DFT results

Task: estimate the r2SCAN+U, harmonic result for ScTiO3 (Pnma).
Answer: lowest optical phonon frequency at Γ from r2SCAN+U (negative if imaginary) 19 1/cm, r2SCAN+U maximum zone-center phonon frequency without the nonanalytic correction 665 1/cm, r2SCAN+U frequency of the lowest cell-doubling zone-boundary phonon (imaginary modes listed as negative) 25 1/cm, r2SCAN+U most negative phonon frequency (0 if no imaginary modes) 0 1/cm, maximum phonon frequency (r2SCAN+U) 721 1/cm and average phonon frequency (r2SCAN+U) 359 1/cm

Task: estimate the r2SCAN+U, harmonic result for lithium nickel oxide (P2<sub>1</sub>/c, #14).
Answer: lowest optical phonon frequency at Γ from r2SCAN+U (negative if imaginary) 169 1/cm, r2SCAN+U maximum zone-center phonon frequency without the nonanalytic correction 580 1/cm, r2SCAN+U frequency of the lowest cell-doubling zone-boundary phonon (imaginary modes listed as negative) 116 1/cm, r2SCAN+U most negative phonon frequency (0 if no imaginary modes) 0 1/cm, maximum phonon frequency (r2SCAN+U) 610 1/cm and average phonon frequency (r2SCAN+U) 379 1/cm
Experimentally, LiNiO2 (R-3m) has a highest zone-centre phonon of 545 cm⁻¹ (powder, Raman scattering).

Task: estimate the harmonic phonons (r2SCAN+U, with PBEsol+U's Born charges) result for Cr<sub>2</sub>F<sub>3</sub>Li<sub>7</sub>O<sub>6</sub> (C2/m, #12).
Answer: lowest optical phonon frequency at Γ from r2SCAN+U (negative if imaginary) 144 1/cm, r2SCAN+U maximum zone-center phonon frequency without the nonanalytic correction 692 1/cm, r2SCAN+U frequency of the lowest cell-doubling zone-boundary phonon (imaginary modes listed as negative) 74 1/cm, r2SCAN+U most negative phonon frequency (0 if no imaginary modes) 0 1/cm, maximum phonon frequency (r2SCAN+U) 742 1/cm and average phonon frequency (r2SCAN+U) 379 1/cm